Calculated properties

Formula	Symmetry	System	experiment	Method	Remark	V/N [Å³/atom]
2H delafossite CuGaO2	-	(0001)-plane biaxial strain: +2%	unstrained CuGaO2 (R-3m): volume 11.32 Å³/atom (diffraction)	PET-OMAD-S+D3(BJ) (machine-learned potential)	-	11
cubic Ca3NF3	Pm-3m, #221	-	-	PET-MAD-S 1.6 (machine-learned potential)	-	16
rhombohedral Cd5STe4	R3m, #160	-	-	DFT (r2SCAN)	-	33
monoclinic GeSi3O8	C2, #5	-	-	PET-OMat-S (machine-learned potential)	-	15
orthorhombic GeSnO4	Cmmm, #65	uniaxially strained by -3% along [010]	-	rigid-ion Morse (force field)	-	10
rhombohedral BiCrO3	R32, #155	uniaxially strained by -3% along [0001]	unstrained BiCrO3 (C2/c): volume 11.77 Å³/atom (50 K, diffraction)	PET-OMat-S (machine-learned potential)	-	13
trigonal K2Sn2AsSb	P3m1, #156	uniaxially strained by -2% along [1-100]	-	DFT-PBE	-	35
tetragonal Ba2ZrPbO6	P4/mmm, #123	(001)-plane biaxial strain: +2.4%	-	DFT-PBEsol	-	16
cubic InN	F-43m, #216	-	InN (P63mc): volume 15.39 Å³/atom (diffraction)	r²SCAN+rVV10	-	16
B2 InRh	-	-	volume 16.32 Å³/atom (diffraction)	DFT (r2SCAN)	-	17
tetragonal MoCoSi4	P4/mmm, #123	-	-	SevenNet-l3i5 (machine-learned potential)	-	14
Gd2MnAlO6	R-3	-	-	DFT-PBE	-	11
orthorhombic In2SbCl	Pmn2_1, #31	uniaxially strained by +1% along [010]	-	PET-OMat-S (machine-learned potential)	-	31
trigonal PbCdS2	P3m1, #156	-	-	MACE-MPA-0 (machine-learned potential)	-	31
cubic K2SiF6	Fm-3m	-	volume 14.95 Å³/atom (298 K, diffraction)	PBEsol+D3	-	14
trigonal AlB3N3P	P3m1, #156	-	-	GFN1-xTB (tight binding)	-	12
ilmenite-type NaNbO3	R-3	-	volume 12.83 Å³/atom (diffraction)	DFT-PBE	-	13
Cu2WS2Se2	Fmm2	at 4 GPa	-	MACE-MPA-0+D3(BJ) (machine-learned potential)	-	20
hexagonal NaLiSe2	P6_3/mmc, #194	-	-	DFT (LDA)	-	21
trigonal LaAlSc2O6	P-3m1, #164	-	-	DFT (r2SCAN)	-	13
orthorhombic NaLiMg2F6	Amm2, #38	(100)-plane biaxial strain: +2%	-	DFT-PBEsol	-	11
hexagonal BaNi2In9	P6/mmm, #191	-	-	DFT-PBE	-	25
Li2SrTaNbO7	I4mm	-	-	MACE-MPA-0 (machine-learned potential)	-	12
orthorhombic ZrWMo2S8	Pmm2, #25	uniaxially strained by +2% along [100]	-	GFN1-xTB (tight binding)	doubtful: it relaxed to a cell whose proportions differ from the given one's by over 8%	19
orthorhombic Co3Ni2Si10	Immm, #71	(001)-plane biaxial strain: -3%	-	SevenNet-l3i5 (machine-learned potential)	-	13
rock-salt LiCl	Fm-3m, #225	(110)-plane biaxial strain: +1.5%	unstrained LiCl (Fm-3m): volume 17.00 Å³/atom (diffraction)	MACE-MPA-0 (machine-learned potential)	-	18
PdNiGe2	Pmn21	+3.6% biaxial strain in the (001) plane	-	DFT-PBEsol	-	15
tetragonal KCuVN2	P-4m2, #115	(001)-plane biaxial strain: -0.5%	-	DFT-PBEsol	-	15
Eu3ScBi5	Cmcm	-	-	PBE+U	-	32
Cu	Fm-3m	at 9 GPa	Cu (Fm-3m) at ambient pressure: volume 11.58 Å³/atom (diffraction)	EAM (force field)	-	11
orthorhombic Sr2SbNbO6	Amm2, #38	-	-	DFT-PBEsol	-	15
monoclinic In2GaAlP4	Cm, #8	(001)-plane biaxial strain: -2%	-	DFT (r2SCAN)	-	22